First-principles data

AlSb (No. 156), neutral point defect V_Al, +2.25% biaxial strain in the (0001) plane, 36-atom supercell by DFT (PBE) (remark: doubtful: the moment doesn't fit the electron count, so bands are partly filled on this k-mesh) -> M_tot per cell 1.368 μ_B, maximum local spin moment 0.310 μ_B
H₂Al₂S₃O, sheet by r2SCAN+D3(BJ)-ATM (remark: doubtful) -> electron affinity χ 2.71 eV
Ga4AlP4As (Cm) by GFN1-xTB (tight binding) -> elastic-constant Debye temperature T_D 368.4 K
(100) GeSi₄ surface (No. 12), 11.3 Å layer with hydrogen surface passivation by rSCAN -> E_vac − E_VBM 4.98 eV
ScInGa₂O₆ (No. 164), neutral point defect V_Ga, vs. pure elements, 30 atoms/cell by MACE-MPA-0 (machine-learned potential) -> formation enthalpy 8.72 eV
(101̄0) Sn₃STe₂ surface (No. 164), 3.7 Å slab by DFT (PBEsol) -> mean nearest-neighbour (NN) spacing 2.801 Å, distance between the top and bottom atomic planes of the slab 2.639 Å, shortest nearest-neighbor distance 2.706 Å
(110) B1 InN surface, 11.5 Å slab by DFT (PBE) (remark: doubtful: it includes the strain energy of another functional's geometry) -> specific surface energy 1.43 J/m2
ZnSe (No. 129), sheet, 1L by DFT-LDA -> computed min. direct gap 2.166 eV; vs experiment: bulk ZnSe (F-43m): band gap 2.82 eV
GeSb₂Te₄ (No. 160), sheet, 1L by SevenNet-0 (machine-learned potential) (remark: doubtful: it includes the strain energy of another functional's geometry) -> formation enthalpy -0.14 eV per atom
(110) Fe₂CoNi surface (No. 47), 8.2 Å slab by DFT (PBE) -> vacuum work function 4.84 eV
CdZn₂S₃ (No. 146), point defect N_S (site 4 of 4), site fraction 1/12 by DFT (PBE) -> unit-cell parameter a 6.738 Å, cell length c 19.42 Å, doped-site bond distance d_avg, averaged over the 4 nearest neighbours 2.042 Å, relative change in volume per atom -3.973 %
bcc Fe (Im-3m), Ag substituting for Fe, 1 in 32 by DFT (r2SCAN) (remark: doubtful) -> M_tot per cell 82.3 μ_B